Simulation summary

According to DFT-r2SCAN, CeHf3O8 [P-1] has a bulk modulus of 130 GPa.
At the DFT-r2SCAN level, YTaN2 [Pnma] shows a modulus of elasticity in shear of 154 GPa and a Young's modulus of 378 GPa.
At the r²SCAN+rVV10 level, Zn3Al2Sn3N8 [Pc] shows a bulk modulus of 169 GPa.
Experimentally, BaSnO3 (Pm-3m) has a smallest direct gap of 3.57 eV (cubic perovskite, single crystal, 300 K, STEM-EELS) and a band gap of 3.1 eV (perovskite). According to DFT-HSE06, perovskite BaSnO3 has a calculated direct gap Eg^dir of 2.93 eV and a calculated band-gap energy (incl. SOC) of 2.49 eV.
At the DFT-r2SCAN level, Hf4Ti2Os4Au3 [I4/mmm] shows a total magnetic moment per atom of 0.00 μ_B/atom.
When SnTe (NaCl type, Fm-3m) is measured, the band gap is 0.18 eV (300 K). At the DFT-HSE06 level, SnTe [R-3] shows a calculated direct gap Eg^dir of 0.90 eV.
As measured, Cu3PSe4 (Pmn21) has a band gap of 1.35 eV (optical band gap). At the DD-r²SCANH with spin-orbit coupling level, enargite-type Cu3PSe4 shows a calculated band gap of 0.79 eV.
According to DFT-r2SCAN, LaPd2Sn [Pmma] has a mass density of 8.73 g cm⁻³, an energy relative to competing phases of 43 meV per atom, an energy of cohesion of 4.70 eV per atom and a Fermi-level density of states of 0.57 per eV per atom.
According to HSE06 with spin-orbit coupling where it matters, at 300 K, Cd4Te3Se [Pmm2] has a density of states effective mass of holes calculated with the HSE06 hybrid functional of 0.48 m0.
According to DFT-r2SCAN, SrP3 [C2/m] has a modulus of elasticity in shear of 25 GPa and a Young's modulus of 66 GPa.
At the DFT-r2SCAN level, the (111) surface of La3YO6 [Ia-3] shows a VBM depth below vacuum of 4.92 eV.
According to r²SCAN+D4, Ta6Nb7Te26 [R-3c] has an E_form of -0.48 eV per atom.